Simulation summary

compound, symmetry, functional, volume per atom [Å³ per atom], expt.
BaYCuTeSe2, Cmcm, r2SCAN+rVV10, 28.0, -
Eu2MgMoO6, C2/m, r²SCAN, 12.1, -
Ti2Ru3Ga, P-3m1, r²SCAN, 14.1, -
Fe2Ni5Pt5, C2/m, r²SCAN, 13.0, -
BaZnAs2, I4/mmm, r2SCAN+rVV10, 24.5, -
Ba8PtAg2Au, P2/m, r²SCAN, 49.1, -
La2Y2Co, C2/m, r²SCAN, 30.9, -
Zr6PtSi2, P-62m, r²SCAN, 20.0, -
ZnFe2O4, R3m, r2SCAN+U, 10.7, ZnFe2O4 (Fd-3m): volume = 10.74 Å³/atom (diffraction)
sodium dipotassium citrate, P-1, r2SCAN+rVV10, 10.8, "volume = 11.25 Å³/atom (300 K, diffraction)"
Ca5Pd2In, I4/mcm, r²SCAN, 28.2, -
Zr4Cr, I4/m, r²SCAN, 21.7, -
TaWIr6, P4/mmm, r²SCAN, 14.7, -
Cr6O11, P-1, r2SCAN+U, 9.6, -
Fr3P2Cl9, P-3m1, r2SCAN+rVV10, 29.9, -
Mg4PdAu3, R-3m, r²SCAN, 17.0, -
HfTi2Fe9, R-3m, r²SCAN, 13.4, -
La3CmO7, Cmcm, r²SCAN, 16.1, -
silver pyrosulfate, P-1, r²SCAN, 13.4, -
LaAu2, I4_1/amd, r²SCAN, 25.3, -
Ca5As4, Cmce, r2SCAN+rVV10, 25.0, -
ZnGa3Al, P-1, r²SCAN, 17.2, -
ScHf2Al6, P6/mmm, r²SCAN, 17.6, -
CrFeIr2, P4/mmm, r²SCAN, 13.4, -
FeTe2O5, Pna21, r2SCAN+U, 15.0, -
Mg5AgZn2, I4/mcm, r²SCAN, 19.4, -
SmErNCl3, C2/m, r2SCAN+rVV10, 22.6, -
ZrTaPd4, Cmmm, r²SCAN, 16.4, -
Rb2TcI5Br, I4mm, r2SCAN+rVV10, 38.4, -
K4Na2Fe(HF2)3F6, P2, r2SCAN+U, 13.1, -
nickel diselenite, C2/c, r2SCAN+U, 13.1, -
MgMnV4O12, C2, r2SCAN+U, 13.8, -